{"compound": "Li2TaNbO6", "space_group": "R3, no. 146", "system": "pressure: 10 GPa", "method": "DFT (PBE)", "cell volume per atom [Å3/atom]": 10.4}
{"compound": "WMo2VTe8", "space_group": "Pm, no. 6", "method": "r2SCAN+D3(BJ)", "cell volume per atom [Å3/atom]": 25.0}
{"compound": "Al2SeS", "space_group": "P3m1, no. 156", "method": "DFT-LDA", "cell volume per atom [Å3/atom]": 22.3}
{"compound": "SnSiGe2", "space_group": "R3m, no. 160", "method": "GFN1-xTB (tight binding)", "cell volume per atom [Å3/atom]": 25.3}
{"compound": "HfNbTiO6", "space_group": "Imm2, no. 44", "method": "MACE-MPA-0 (machine-learned potential)", "cell volume per atom [Å3/atom]": 10.4}
{"compound": "CdSe", "space_group": "Fm-3m", "method": "SCAN", "cell volume per atom [Å3/atom]": 23.0, "measured": "CdSe (P63mc): volume = 28.05 Å³/atom (diffraction)"}
{"compound": "Cs2PNO6", "space_group": "Pm, no. 6", "method": "DFT (PBEsol)", "cell volume per atom [Å3/atom]": 22.4}
{"compound": "Lu3Ni7B2", "space_group": "P6_3/mmc, no. 194", "method": "DFT (PBE)", "cell volume per atom [Å3/atom]": 12.8}
{"compound": "InSbSe3", "space_group": "R3m, no. 160", "system": "(0001) plane strained biaxially by +0.75%", "method": "MACE-MPA-0+D3(BJ) (machine-learned potential)", "cell volume per atom [Å3/atom]": 25.8}
{"compound": "Sn3GeO8", "space_group": "Pmmm, no. 47", "system": "(001) plane strained biaxially by -1%", "method": "DFT (PBEsol)", "cell volume per atom [Å3/atom]": 11.4}
{"compound": "CoZnSiO4", "space_group": "Imma, no. 74", "system": "(100) plane strained biaxially by +2%", "method": "PET-OMat-S (machine-learned potential)", "cell volume per atom [Å3/atom]": 10.4}
{"compound": "hawleyite (cadmium sulphide)", "method": "PBEsol+D3(BJ)", "cell volume per atom [Å3/atom]": 23.8, "measured": "volume = 24.81 Å³/atom (diffraction)"}
{"compound": "LaScAl2O6", "space_group": "Imm2", "system": "+1.5% biaxial strain in the (010) plane", "method": "PET-OMat-S+D3(BJ) (machine-learned potential)", "cell volume per atom [Å3/atom]": 10.5}
{"compound": "PbSnSeTe", "space_group": "P4/mmm, no. 123", "system": "(001) plane strained biaxially by -1%", "method": "DFT (PBE)", "cell volume per atom [Å3/atom]": 31.3}
{"compound": "Al3AsSe3", "space_group": "R3m", "method": "DFT (PBEsol)", "cell volume per atom [Å3/atom]": 22.2}
{"compound": "Hf2Au", "space_group": "I4/mmm, no. 139", "system": "(001) plane strained biaxially by +1.5%", "method": "DFT (PBE)", "cell volume per atom [Å3/atom]": 20.8, "measured": "unstrained Hf2Au (I4/mmm): volume = 20.19 Å³/atom (diffraction)"}
{"compound": "1T-platinum ditelluride", "method": "DFT-LDA", "cell volume per atom [Å3/atom]": 23.5, "measured": "volume = 24.43 Å³/atom (diffraction)"}
{"compound": "WMoO6", "space_group": "P4/mmm, no. 123", "method": "optB88-vdW", "cell volume per atom [Å3/atom]": 13.8}
{"compound": "SnGe3", "space_group": "P-3m1, no. 164", "system": "(0001) plane strained biaxially by +3%", "method": "DFT (PBEsol)", "cell volume per atom [Å3/atom]": 27.0}
{"compound": "MgHF", "space_group": "F-43m", "method": "PET-MAD-S 1.6 (machine-learned potential)", "cell volume per atom [Å3/atom]": 9.6}
{"compound": "Co2FeAl", "space_group": "P4/mmm, no. 123", "method": "MACE-MPA-0 (machine-learned potential)", "cell volume per atom [Å3/atom]": 11.7}
{"compound": "WVC2", "space_group": "Pmm2, no. 25", "system": "(001) plane strained biaxially by +2%", "method": "optB88-vdW", "cell volume per atom [Å3/atom]": 10.3}
{"compound": "BiAsSb6Se12", "space_group": "Pm", "system": "+1% biaxial strain in the (001) plane", "method": "PET-OMAD-S+D3(BJ) (machine-learned potential)", "cell volume per atom [Å3/atom]": 24.8}
{"compound": "In5Ga3Te8", "space_group": "C2, no. 5", "system": "(100) plane strained biaxially by +1.6%", "method": "DFT (PBEsol)", "cell volume per atom [Å3/atom]": 30.1}